C16 NiZr2, (101) surface, t_film = 10.2 Å by r2SCAN meta-GGA → work function 3.53 eV
LuTlPI, S substituting for I in a sheet, 11.1% S by AM05 (remark: doubtful) → work function 5.13 eV
InB2P3 (Imm2), (100) surface, 5.1 Å film by DFT (PBEsol) → work function 5.34 eV
tetragonal Fe2PBr (P4mm, tetragonal), 2D form, 1 ML by DFT-LDA (remark: doubtful) → work function 4.36 eV
monoclinic PdFeSi2 (P21, monoclinic), (001) surface, t_film = 9.3 Å by DFT (PBE) (remark: doubtful) → work function 4.68 eV
Al2GeI2, Sb replacing Ge in a sheet, substitution level 1/7 by rVV10 → work function 4.80 eV
monoclinic Zr3Hf3SiC2N3 (Cm, monoclinic), (010) surface, t_film = 5.0 Å by r2SCAN meta-GGA → work function 3.20 eV
rhombohedral TiScCN (R3m, rhombohedral), (11-20) surface, t_film = 4.7 Å by DFT (PBE) → work function 3.88 eV
monoclinic Sn2Ni3Sb2 (C2/m, monoclinic), (001) surface, t_film = 5.2 Å by DFT (PBE) → work function 4.45 eV
orthorhombic NiPdGe2 (Pmn21, orthorhombic), (100) surface, t_film = 5.2 Å by DFT (PBE) → work function 4.35 eV
Sc2In (P63/mmc), (10-10) surface, 17.3 Å film by DFT-LDA → work function 3.50 eV
cubic palladium (Pd) (Fm-3m, cubic), (001) surface, t_film = 17.4 Å by DFT (PBEsol) → work function 5.22 eV; vs measured: Pd (Fm-3m): work function = 5 eV (photoelectric)
MnNbP2 (P-3m1), (10-10) surface, 5.7 Å film by DFT (PBE) → work function 4.89 eV
B20 ruthenium monosilicide, (001) surface, t_film = 7.0 Å by DFT (PBE) → work function 4.69 eV
tetragonal Ni2LaGe2 (I4/mmm, tetragonal), (100) surface, t_film = 8.3 Å by DFT (PBEsol) → work function 3.98 eV
hexagonal Cu5W (P6322, hexagonal), (10-10) surface, t_film = 7.8 Å by DFT (PBE) → work function 4.18 eV
hexagonal ScLa3Ge3 (P-6m2, hexagonal), (11-20) surface, t_film = 11.7 Å by vdW-DF2 → work function 2.78 eV
monoclinic MoNbS4 (C2/m, monoclinic), 2D form, layer count 2 by PBE+D3(BJ) → work function 6.06 eV
graphite (carbon) (P63/mmc, hexagonal), 2D form, layer count 3 by DFT-LDA (remark: doubtful) → work function 4.45 eV; vs measured: C (P63/mmc): work function = 4.8 eV (film, 7 layers, Kelvin probe force microscopy in ultra-high vacuum)
rhombohedral nickel monoaluminide (NiAl) (R-3m, rhombohedral), (10-10) surface, t_film = 8.7 Å by DFT (PBE) → work function 4.39 eV; vs measured: NiAl (CsCl structure (B2), Pm-3m): work function = 4.81 eV ((110) face, photoemission low-energy cutoff)
monoclinic Mo5Nb (P2/m, monoclinic), (100) surface, t_film = 5.5 Å by DFT (PBE) → work function 3.91 eV
orthorhombic Hf4CN (Cmmm, orthorhombic), (100) surface, t_film = 15.2 Å by DFT (PBEsol) → work function 3.15 eV
TiAl4, (100) film, about 11 Å thick ({210} on the underlying cubic axes), with Ru for the outermost Al by AM05 → work function 4.05 eV
orthorhombic TiTa2C3 (Immm, orthorhombic), (001) surface, t_film = 4.7 Å by r2SCAN meta-GGA → work function 4.14 eV